When Cu2Zn8Ga (#12) is calculated with r2SCAN meta-GGA, the volume is 14.7 Å³/atom.

We ran r2SCAN meta-GGA on HfTi2As (#63) and found that its Bader volume averaged over Hf sites is 18.8 Å3, its Bader volume averaged over Ti sites is 14.1 Å3 and its Bader volume averaged over As sites is 23.0 Å3.

When LaCuTe2 (#14) is calculated with r²SCAN+rVV10, the ΔH_f is -1.13 eV per atom.

When SrPt2Au4 (#139) is calculated with r2SCAN meta-GGA, the ε_2 at 3 eV excluding the intraband (Drude) term is 12 and the ε_2 at 5 eV excluding the intraband (Drude) term is 6.0.

When Sc4ZrCu (P4/mmm) is calculated with r2SCAN meta-GGA, the magnetization M is 0.00 μ_B/atom.

When Rh2Te2IBr (#8) is calculated with r²SCAN+rVV10, the minimum Rh–Te interatomic distance is 2.57 angstrom, the minimum Rh–Br interatomic distance is 2.68 angstrom and the minimum Rh–I interatomic distance is 2.75 angstrom.

We ran r2SCAN meta-GGA on RuRh (#164) and found that its ruthenium 4d occupation number per atom is 7.1, its Ru 4d-band center vs. E_F (occupied states) is -3.50 eV, its rhodium 4d occupation number per atom is 8.1 and its Rh 4d-band center vs. E_F (occupied states) is -3.22 eV.

When D022 VAl3 is calculated with r2SCAN meta-GGA, the DOS at E_F is 0.17 per eV per atom.

We ran r2SCAN meta-GGA on PbTiO3 (#13) and found that its volume is 17.1 Å³/atom. In experiments on PbTiO3 (P4mm), the volume is 12.63 Å³/atom (diffraction).

When MnTeSe (#156) is calculated with r²SCAN+rVV10 (remark: metallic, and in good metals electrons carry most of the heat), the K/μ is 2.38, the longitudinal speed of sound is 3.12 km s⁻¹, the v_t is 1.62 km s⁻¹, the average sound velocity is 1.81 km s⁻¹, the Debye temperature T_D is 188 K and the theoretical minimum κ_L is 0.43 W/(m K).

We ran r²SCAN+rVV10 on Sr2CaP2 (#72) and found that its electron effective mass along the b axis is 0.36 m_e, its electron effective mass along a is 0.77 m_e and its m_e*[001] is 0.79 m_e.

When ScTa3Fe8 (R3m) is calculated with r2SCAN meta-GGA, the volume is 13.6 Å³/atom.

When Ra2PuN3 (#63) is calculated with r2SCAN meta-GGA, the magnitude of m_s(Pu) with SOC is 2.10 μ_B.

We ran r²SCAN+U shifted to the HSE06 gap on Rb2LiCoF6 (Immm) and found that its index of refraction along a at a wavelength of 589 nm is 1.57, its refractive index along the b axis at 589 nm is 1.56 and its refractive index along the c axis at 589 nm is 1.54.

We ran r2SCAN meta-GGA on SrAgZnSi2 (#119) and found that its principal EFG component V_zz at the Zn site is -2.78 ×10²¹ V/m², its quadrupole asymmetry parameter for zinc is 0.00, its size of the Zn NMR quadrupolar coupling C_Q is 8.21 MHz, its highest NQR transition frequency for Zn is 2.46 MHz, its principal EFG component V_zz at the Si site is 0.96 ×10²¹ V/m² and its quadrupole asymmetry parameter for silicon is 0.69.

We ran r²SCAN+U+rVV10 on Tl2Mn(SO4)2·6H2O (#14) and found that its minimum H–O interatomic distance is 0.98 angstrom, its minimum S–O interatomic distance is 1.48 angstrom, its minimum Mn–O interatomic distance is 2.15 angstrom and its minimum Tl–O interatomic distance is 2.76 angstrom.